DFT results

formula & symmetry & experiment & theory & remark & result \\
\hline
cubic SnSr$_3$Te$_4$ & Pm$\bar{3}$m & - & HSE06 hybrid DFT & - & calculated E$_g$^dir 1.01 eV; calculated band gap with SOC 0.67 eV \\
Cs3AuSn4 & Pmmn & - & HSE06 hybrid DFT & - & calculated E$_g$^dir 1.17 eV \\
LiNbO3-type TiZnO$_3$ & - & TiZnO3 (R-3): band gap 3.1 eV, density 5.16 g/cm³ & HSE06 hybrid DFT & - & calculated E$_g$^dir 4.70 eV; crystal density 5.23 g/cm3; energy relative to competing phases 53 meV/atom \\
cubic ThBeO$_3$ & Pm$\bar{3}$m & - & HSE06 hybrid DFT & - & calculated E$_g$^dir 4.04 eV; crystal density 10.08 g/cm3; energy relative to competing phases 406 meV/atom \\
monoclinic ZrO(OH)$_2$·6H$_2$O & P2/m & - & r2SCAN+rVV10 & - & calculated E$_g$^dir 4.33 eV \\
orthorhombic InSeCl & Pmmn & InSeCl (CdCl2 type, R-3m): density 4.52 g/cm³ (experimental density, not X-ray) & HSE06+D3 & - & calculated E$_g$^dir 1.68 eV; crystal density 5.09 g/cm3; energy relative to competing phases 49 meV/atom \\
rhombohedral CsIClF & R3m & - & HSE06 hybrid DFT & - & calculated E$_g$^dir 3.93 eV \\
tetragonal CrCs$_2$Cl$_6$ & I4/mmm & - & r2SCAN meta-GGA & - & calculated E$_g$^dir 0.32 eV \\
rhombohedral ScHo$_3$O$_6$ & R$\bar{3}$ & - & r2SCAN meta-GGA & 4f levels left out & calculated E$_g$^dir 5.07 eV \\
Cs2PdTeSe & Imm2 & - & HSE06 hybrid DFT & - & calculated E$_g$^dir 2.22 eV \\
Cs2K7O3I3 & P4/mmm & - & r2SCAN+rVV10 & - & calculated E$_g$^dir 1.10 eV \\
defect chalcopyrite In$_2$CdTe$_4$ & - & smallest direct gap 1.25 eV & HSE06 hybrid DFT & - & calculated E$_g$^dir 1.52 eV \\
Mg3Si2O5(OH)4 & P31m & - & HSE06 hybrid DFT & - & calculated E$_g$^dir 6.28 eV \\
tetragonal HgAg$_2$I$_4$ & I$\bar{4}$ & HgAg2I4 (I-4): band gap 2.45 eV (nanostructure, diffuse reflectance) & HSE06 hybrid DFT & - & calculated E$_g$^dir 2.22 eV \\
ReAlSi & P4/nmm & - & HSE06 hybrid DFT & - & calculated E$_g$^dir 1.65 eV \\
rhombohedral RbKI$_2$O$_6$ & R3m & - & HSE06 hybrid DFT & - & calculated E$_g$^dir 3.82 eV \\
triclinic In$_2$BF$_5$ & P$\bar{1}$ & - & HSE06 hybrid DFT & - & calculated E$_g$^dir 3.59 eV \\
orthorhombic Zn$_4$Ge$_3$Mo$_3$O$_{16}$ & Pmc2$_1$ & - & HSE06 hybrid DFT & - & calculated E$_g$^dir 3.10 eV \\
hexagonal LiBH$_4$ & P6$_3$mc & - & HSE06 hybrid DFT & - & calculated E$_g$^dir 8.49 eV \\
cubic NiK$_2$F$_6$ & Fm$\bar{3}$m & - & r2SCAN meta-GGA & - & calculated E$_g$^dir 2.53 eV \\
hexagonal HoKS$_2$ & P6$_3$/mmc & - & HSE06 hybrid DFT & 4f levels left out & calculated E$_g$^dir 3.94 eV \\
Ca2BeTiO5 & Imma & - & r2SCAN meta-GGA & - & calculated E$_g$^dir 2.31 eV \\
orthorhombic InAgTe & Pnma & - & HSE06 hybrid DFT & - & calculated E$_g$^dir 1.08 eV \\
Li3Sn2Cl7 & Cm & - & DFT (PBEsol) & - & calculated E$_g$^dir 3.25 eV \\